Formula & Space group & Case & Method & Remark & Result & measured \\
\hline
BaSbAsP & Cm, No. 8 & - & PET-OMAD-S (machine-learned potential) & - & volume 28.6 Å³ per atom & - \\
Ca$_{2}$PdCu$_{4}$Ge$_{3}$ & P$\bar{4}$m2, No. 115 & neutral Ca vacancy, supercell of 30 atoms & vdW-DF2 & - & density of states within about 0.4 eV of the Fermi level 0.422 states/eV per atom & - \\
NaLi$_{3}$PtO$_{4}$ & Cm, No. 8 & - & PBEsol & doubtful: a missing or small moment may come from starting with too little spin, or none & density of states within about 0.4 eV of the Fermi level 0.712 states/eV per atom & - \\
Mn$_{2}$FeAl & F$\bar{4}$3m, No. 216 & neutral Al vacancy, supercell of 32 atoms & PBEsol & doubtful & density of states within about 0.4 eV of the Fermi level 1.005 states/eV per atom; spin polarisation near the Fermi level 29.74 % & - \\
Be2CuGaS4 & I-42m & - & r2SCAN & - & shear modulus (Hill average) 50.83 GPa; Young's modulus (Hill average) 129.1 GPa; elastic constant C11 137.0 GPa; elastic constant C12 68.22 GPa; elastic constant C13 71.80 GPa; elastic constant C33 143.0 GPa & - \\
Li$_{2}$PbGeSe$_{4}$(100) slab & I$\bar{4}$2m, No. 121 & 3.4 Å thick film & PBEsol & - & calculated smallest direct gap 1.954 eV & - \\
In$_{5}$Ga$_{3}$P$_{4}$As$_{4}$ & R3m, No. 160 & substitutional Sb impurity at the P site (site 3 of 4), site fraction 1/12 & HSE06 & - & calculated widest gap near the Fermi level 0.633 eV; calculated gap between filled and empty levels 0.633 eV & - \\
CuIn$_{2}$AsSe$_{2}$(100) slab & I$\bar{4}$m2, No. 119 & 4.2 Å thick film & HSE06 & - & electron affinity 3.98 eV & - \\
Pt$_{3}$Pd$_{7}$ & P$\bar{1}$, No. 2 & substitutional In impurity at the Pd site (site 1 of 4), site fraction 1/21 & HISS & - & density of states within about 0.4 eV of the Fermi level 0.929 states/eV per atom & - \\
Ta$_{4}$NbCN$_{4}$ & P3m1, No. 156 & substitutional Sb impurity at the Nb site, site fraction 1/4 & HSE06 & doubtful: it includes the strain energy of another functional's geometry & substitution energy 5.46 eV & - \\
Mg3BN3 & P4/mmm & neutral B interstitial, 56-atom cell, from the pure elements & r2SCAN & - & formation energy 2.08 eV & - \\
Y$_{5}$SbBi$_{4}$(100) slab & Immm, No. 71 & 4.4 Å thick film & SevenNet-l3i5 (machine-learned potential) & - & surface energy 0.80 J/m² & - \\
Pd7GaAs2 & I4/mmm & Si substituting for Ga, 1 in 5 & PBEsol & - & substitution energy 0.20 eV & - \\
GaGe$_{2}$Sb & I$\bar{4}$2d, No. 122 & - & WC & - & density of states within about 0.4 eV of the Fermi level 0.065 states/eV per atom & - \\
RuFeSi & Cmcm & (100) surface, 5.7 Å film & r2SCAN & - & work function 4.90 eV & - \\
NaCl-type MnN & - & substitutional Ru impurity at the Mn site, site fraction 1/16 & HSE06 & not the ground state & net spin moment of the cell 59 μB; largest spin moment on one atom 3.779 μB & - \\
Ti$_{3}$WRu$_{2}$ & P4/mmm, No. 123 & - & LDA (VWN) & - & calculated band gap 0.00 eV & - \\
6H-SiC & P63mc & Se substituting for Si (site 3 of 3), 1 in 24 & HSE06 & - & calculated widest gap near the Fermi level 1.131 eV; calculated gap between filled and empty levels 0.000 eV & undoped SiC (6H, P63mc): band gap 3.02 eV \\
CuNbO$_{3}$ & R$\bar{3}$, No. 148 & - & HSE06 & - & calculated band gap 2.74 eV & CuNbO3 (C2/m): band gap 2.0 eV \\
Ti$_{4}$SiBi$_{2}$ & I4/mcm, No. 140 & - & MACE-MPA-0 (machine-learned potential) & - & volume 19.5 Å³ per atom & - \\
half-Heusler TaCoSn(110) slab & - & 4.2 Å thick film & PBEsol & - & surface energy 2.23 J/m² & - \\
Al$_{4}$NP$_{2}$As & Pmm2, No. 25 & - & r2SCAN & - & calculated band gap 0.00 eV & - \\
RhIn$_{3}$ & Pnma, No. 62 & - & optPBE-vdW & - & formation energy -0.23 eV per atom & - \\
MoIr$_{2}$ & - & (001)-oriented film, thickness ≈ 11 Å, indexed as {0001} in the underlying hexagonal cell, Co substituted for the outermost Ir & PBEsol & - & work function 4.64 eV & - \\
BaPdCl$_{4}$(010) slab & Pbcn, No. 60 & 18.6 Å thick film & HSE06 & - & mean distance to the nearest neighbour 2.448 Å; distance between the film's outermost nuclei 16.93 Å; shortest distance between two atoms 2.305 Å & - \\
Co$_{5}$Ni$_{2}$Al$_{7}$ & P$\bar{1}$, No. 2 & neutral Ni vacancy, supercell of 28 atoms & PBEsol & doubtful: it relaxed to a cell whose proportions differ from the given one's by over 8% & density of states within about 0.4 eV of the Fermi level 0.489 states/eV per atom; net spin moment of the cell 0.000 μB; largest spin moment on one atom 0.000 μB & - \\
BaB$_{2}$GeO$_{6}$ & R$\bar{3}$, No. 148 & substitutional N impurity at the O site, site fraction 1/24 & r2SCAN+rVV10 & - & net spin moment of the cell 1 μB; largest spin moment on one atom 0.505 μB & - \\
RbNbAsO5Cl & P4/nmm & neutral Rb vacancy, 36-atom cell & HLE17 & - & calculated widest gap near the Fermi level 3.153 eV; calculated gap between filled and empty levels 0.000 eV & - \\
Ta$_{2}$Co & I4/mcm, No. 140 & - & r2SCAN+rVV10 & - & formation energy -0.19 eV per atom & - \\
Mo2Si & I4/mcm & neutral Si vacancy, 24-atom cell, Si-rich & PBEsol & - & formation energy 2.82 eV & - \\
TlIn4I5 & Immm & - & MACE-MPA-0 (machine-learned potential) & - & bulk modulus 14 GPa & - \\
Mn(0001) slab & R$\bar{3}$m, No. 166 & 9.9 Å thick film & HSE06 & - & density of states within about 0.2 eV of the Fermi level 0.843 states/eV per atom & - \\